First-principles data

[r²SCAN] CsTaNbS4 (P21/m): atomic volume = 25.2 Å^3/atom
[r²SCAN] rhodium(IV) oxide (RhO2) (P42/mnm): atomic volume = 10.4 Å^3/atom
[PBE] LaFeGe3 (I4mm): atomic volume = 19.1 Å^3/atom [expt.: volume 19.01 Å³/atom (295 K, diffraction)]
[r²SCAN+rVV10] K3OI (Pm-3m): atomic volume = 28.9 Å^3/atom [expt.: volume 29.49 Å³/atom (diffraction)]
[r²SCAN+rVV10] nickel diselenide (NiSe2) (P-3m1): atomic volume = 18.0 Å^3/atom [expt.: NiSe2 (Pa-3): volume 17.65 Å³/atom (diffraction)]
[r²SCAN] lanthanum dialuminide (LaAl2) (P6/mmm): atomic volume = 25.7 Å^3/atom
[r²SCAN] tysonite-type samarium trifluoride: atomic volume = 12.2 Å^3/atom [expt.: SmF3 (Pnma): volume 13.00 Å³/atom (diffraction)]
[r²SCAN] sodium indate (NaInO2) (I41/amd): atomic volume = 12.1 Å^3/atom
[r²SCAN] Li3AgTe2 (Ibam): atomic volume = 23.3 Å^3/atom
[r²SCAN+rVV10] ordered WSe0.5S1.5 (P-3m1): atomic volume = 18.7 Å^3/atom
[r²SCAN] Na2CaGeO4 (P-421c), no spin: atomic volume = 12.5 Å^3/atom
[r²SCAN] ZrTcP (P-62m): atomic volume = 15.4 Å^3/atom
[r²SCAN+rVV10] ScNi3H (Pm-3m): atomic volume = 10.1 Å^3/atom
[HSE06] La16Cu15HgO15S16F (I-4): atomic volume = 17.3 Å^3/atom
[r²SCAN+rVV10] YIrI (C2/m): atomic volume = 28.2 Å^3/atom
[r²SCAN+U] lead manganite (PbMnO3) (Pm-3m): atomic volume = 11.4 Å^3/atom
[r²SCAN] CeRhSb (Pnma): atomic volume = 22.6 Å^3/atom [expt.: volume 22.42 Å³/atom (293 K, diffraction)]
[r²SCAN] Cs3W2Mo4As6 (I4/mmm): atomic volume = 24.4 Å^3/atom
[r²SCAN] SrHgO2 (R-3m): atomic volume = 20.2 Å^3/atom [expt.: SrHgO2 (P3221): volume 20.14 Å³/atom (diffraction)]
[r²SCAN+rVV10] Cs2Pd3PtSb4 (P2): atomic volume = 29.5 Å^3/atom
[r²SCAN] LaIr2Ge2 (P4/nmm): atomic volume = 18.7 Å^3/atom
[r²SCAN+rVV10] Pd5AgTe2 (I4/mmm): atomic volume = 19.4 Å^3/atom
[PBE] Ca2Ir (Fm-3m): atomic volume = 27.2 Å^3/atom
[r²SCAN+rVV10] BaSnI4 (C2/m): atomic volume = 45.6 Å^3/atom
[r²SCAN+D4] copper monobromide-IV: atomic volume = 21.6 Å^3/atom [expt.: CuBr (F-43m): volume 23.09 Å³/atom (diffraction)]
[r²SCAN+rVV10] Cs2CdS2 (I4/mmm): atomic volume = 42.3 Å^3/atom
[r²SCAN] Gd2Pt (Pnma): atomic volume = 25.7 Å^3/atom [expt.: volume 25.52 Å³/atom (diffraction)]
[r²SCAN+rVV10] CaPt (Pm-3m), nonmagnetic calculation: atomic volume = 20.4 Å^3/atom
[r²SCAN] LiPdH (P4/mmm): atomic volume = 10.0 Å^3/atom
[r²SCAN] Mg4PtO6 (C2/m): atomic volume = 10.2 Å^3/atom
[PBE] KLa3Sb2 (P4/nmm): atomic volume = 36.2 Å^3/atom
[r²SCAN] AcIrGaSn2 (P4/nmm), no spin: atomic volume = 24.2 Å^3/atom